Computed values

CsBrF2 in Pnnm, +1.5% biaxial strain in the (010) plane; TASK; calculated smallest direct gap: 4.585 eV
alpha-PbO2-type SnO2 in Pbcn; LDA; calculated smallest direct gap: 1.355 eV; vs expt.: SnO2 (Pbcn): band gap = 3.74 eV (film, optical transmission)